Simulation summary

hexagonal B2NU2 in P-6m2 was studied in r2SCAN meta-GGA, where its energy of formation equals -0.79 eV/atom.

rhombohedral Ag4GeTe3 in R-3m was studied in DFT (PBE), where its energy of formation equals -0.03 eV/atom.

tetragonal Bi3Li5SrYb in I4mm was studied in r2SCAN+rVV10, where its energy of formation equals -0.80 eV/atom.

monoclinic F7FeNaNi in C2/c was studied in r2SCAN+U, where its energy of formation equals -2.40 eV/atom.

AgRuO3 in Pnma was studied in r2SCAN meta-GGA, where its energy of formation equals -0.71 eV/atom.

Within r2SCAN meta-GGA, orthorhombic Se4ThZn2 in Cccm is found to have an energy of formation of -1.26 eV/atom.

tetragonal O4PYb in I4_1/amd was studied in r2SCAN meta-GGA, where its energy of formation equals -3.08 eV/atom. In the lab, it shows a formation enthalpy of -1937 kJ/mol (powder, 298 K, oxide-melt drop solution calorimetry).

monoclinic CeGeKSe4 in P2_1 was studied in r2SCAN meta-GGA, where its energy of formation equals -1.35 eV/atom.

RbNiAuF6 in I-4 was studied in r2SCAN+U, where its energy of formation equals -1.93 eV/atom.

Within r2SCAN+rVV10, monoclinic F4KNi in P2_1/c is found to have an energy of formation of -2.44 eV/atom.

Within r2SCAN meta-GGA, KTaWO6 in R3 is found to have an energy of formation of -2.62 eV/atom.

hexagonal Ga9Gd2 in P-62m was studied in r2SCAN meta-GGA, where its energy of formation equals -0.34 eV/atom.